Al2PSb in P-4m2 / HSE06 / computed E_g (direct) 1.231 eV
ZrTiO4 (zirconium titanate) in P-4m2 / WC / computed E_g (direct) 2.430 eV; vs expt.: ZrTiO4 (alloy, Pbcn): band gap = 3.65 eV (diffuse reflectance at room temperature)
AlGa2N3 in P3m1 / GW (G0W0 from PBE) / computed E_g (direct) 3.630 eV; vs expt.: AlGa2N3 (alloy, P63mc): band gap = 4.09 eV (film, photoluminescence peak)
Sb2S3 (antimony sulfide), 2D form / PBE / computed E_g (direct) 1.049 eV
HfSi2GeO8 in P-1, at 12 GPa / r²SCAN / computed E_g (direct) 3.750 eV
AsF5 (arsenic pentafluoride) in I4/m, +0.8% biaxial strain in the (001) plane / PBE0@PBE / computed E_g (direct) 6.960 eV
LaSb5O12 in R-3m, +1.5% biaxial strain in the (0001) plane / LDA / computed E_g (direct) 2.994 eV
Li2ZrF6 (lithium hexafluorozirconate) in P-31m / GW (G0W0 from PBE) / computed E_g (direct) 11.05 eV